{"compound": "trigonal Al₂GaPAs₂", "space_group": "No. 156", "system": "uniaxial [0001] strain of +0.75%", "method": "DFT-PBE", "remark": "without LO-TO splitting", "highest Γ-point phonon frequency [cm-1]": 396}
{"compound": "zinc-blende gallium(III) nitride", "experimental value": "GaN (P63mc): volume = 11.52 Å³/atom (diffraction)", "method": "DFT-PBEsol", "mean atomic volume [Å³ per atom]": 11.5}
{"compound": "W2MoO9", "space_group": "Cmmm", "method": "DFT-PBEsol", "bulk elastic modulus [GPa]": 180}
{"compound": "orthorhombic CaSrH₄", "space_group": "No. 31", "method": "PBE+D3(BJ)", "formation energy per atom [eV atom⁻¹]": -0.63}
{"compound": "tetragonal TaHfB₂", "space_group": "No. 123", "method": "DFT-r2SCAN", "elastic-constant Debye temperature T_D [K]": 470.0}
{"compound": "monoclinic In₂S₂Se", "space_group": "No. 9", "method": "PET-MAD-S 1.6 (machine-learned potential)", "lowest zone-center optical phonon frequency (negative if imaginary) [cm-1]": 55.70}
{"compound": "orthorhombic PbSnV₂H₂", "space_group": "No. 25", "method": "DFT-PBEsol", "magnetic moment per atom [μB/atom]": 0.33}
{"compound": "monoclinic AlGa₂As₃", "space_group": "No. 8", "system": "Cm-ordered, unlike-pair fraction 50%", "method": "SevenNet-0 (machine-learned potential)", "mean atomic volume [Å³ per atom]": 23.7}
{"compound": "Cd3Se2Te", "space_group": "P-3m1", "method": "DFT-r2SCAN", "electronic density of states near the Fermi level (within about 0.2 eV) [states/eV per atom]": 0.164}
{"compound": "trigonal Zn₂CaP₂", "space_group": "No. 164", "method": "DFT-PBEsol", "lowest zone-center optical phonon frequency (negative if imaginary) [cm-1]": 92.78}
{"compound": "orthorhombic ZnMgO₂", "space_group": "No. 31", "system": "-0.5% (001) biaxial strain", "method": "rigid-ion Morse (force field)", "strain energy [meV/atom]": 0.128, "average in-plane stress (σ_xx + σ_yy)/2 (tensile > 0) [GPa]": -0.323}
{"compound": "trigonal TiHf₂Se₆", "space_group": "No. 164", "method": "DFT-PBEsol", "remark": "doubtful", "electronic density of states near the Fermi level (within about 0.2 eV) [states/eV per atom]": 0.173}
{"compound": "WMo2", "space_group": "Fmmm", "system": "-0.75% biaxial strain in the (001) plane", "method": "DFT-PBE", "remark": "without LO-TO splitting", "highest Γ-point phonon frequency [cm-1]": 232}
{"compound": "tetragonal NiRu₅Ti₄", "space_group": "No. 123", "method": "DFT-PBE", "electronic density of states near the Fermi level (within about 0.2 eV) [states/eV per atom]": 0.745, "electron spin polarization in an energy window around E_F [%]": -12.97, "max. atomic spin moment m_s [Bohr magnetons]": 0.631}
{"compound": "monoclinic Zn₃CdS₄", "space_group": "No. 6", "system": "-1.6% (100) biaxial strain", "method": "Stillinger-Weber (force field)", "mean atomic volume [Å³ per atom]": 20.6}
{"compound": "triclinic CrAgNa₂O₃", "space_group": "No. 2", "method": "PBE+U", "length of lattice vector a [Å]": 5.471, "cell parameter along the b axis [Å]": 5.676, "unit-cell parameter c [Å]": 6.385}
{"compound": "SnHf₃S₈", "system": "ultrathin sheet", "method": "DFT-HSE06", "calculated band gap [eV]": 0.97}
{"compound": "monoclinic WVTiGe₆", "space_group": "No. 3", "system": "uniaxial [010] strain of -1.2%", "method": "MACE-MPA-0 (machine-learned potential)", "strain energy [meV/atom]": 2.034, "uniaxial stress (tension positive) [GPa]": -3.543}
{"compound": "rhombohedral GeSi₉", "space_group": "No. 160", "system": "uniaxial [1-100] strain of +2%", "method": "Tersoff (force field)", "strain energy [meV/atom]": 3.528, "uniaxial stress (tension positive) [GPa]": 2.802}
{"compound": "orthorhombic Pb₄SSeTe₂", "space_group": "No. 47", "method": "r²SCAN+rVV10", "remark": "doubtful: it includes the strain energy of another functional's geometry", "energy relative to the ordered Pmm2 structure [meV/atom]": 33.84}
{"compound": "cubic TaInSr₂O₆", "space_group": "No. 225", "experimental value": "volume = 13.84 Å³/atom (diffraction)", "method": "DFT (LDA)", "mean atomic volume [Å³ per atom]": 13.2}
{"compound": "tetragonal Cu₂Mg₃O₅", "space_group": "No. 139", "method": "TPSS", "remark": "doubtful: it includes the strain energy of another functional's geometry", "formation energy per atom [eV atom⁻¹]": -1.89}
{"compound": "tetragonal PbPdAg₂O₄", "space_group": "No. 119", "system": "P = 3 GPa", "method": "DFT-PBEsol", "volume change [%]": -3.027}
{"compound": "trigonal RuSc₅N₆", "space_group": "No. 164", "method": "DFT-PBE", "formation energy per atom [eV atom⁻¹]": -1.52}